DFT results

Within r2SCAN, Cl at the S position in WC-type HfS (1 out of 18) is found to have a unit-cell edge length a of 3.392 Å, a unit cell dimension c of 3.438 Å, an average distance from the dopant site to its 6 nearest neighbors of 2.646 Å and a change in cell volume per atom of 0.060 %.

Within MS1, Ta at the Al position in orthorhombic AgAlO2 (1 out of 8) is found to have a calculated largest energy gap near the Fermi level of 1.013 eV and a calculated E_LUMO − E_HOMO of 1.013 eV. In experiments on undoped AgAlO2 (Pna21), the band gap is 2.95 eV (powder).

Within r2SCAN+rVV10, Fe at the Ti position (site 1 of 2) in Hf2ZrTi2S10 (P3m1) (1 out of 6) (remark: doubtful: the moment doesn't fit the electron count, so bands are partly filled on this k-mesh) is found to have a net spin magnetization integrated over the cell of 4.875 Bohr magnetons and a highest spin moment of any atom of 3.642 Bohr magnetons.

Within r2SCAN, orthorhombic BaSi2 (Pnma) is found to have a unit-cell edge length a of 9.015 Å, a b of 6.762 Å and a unit cell dimension c of 11.61 Å. As measured, it has a = 8.92, b = 6.75, c = 11.57 Å (diffraction, on the paper's own axes).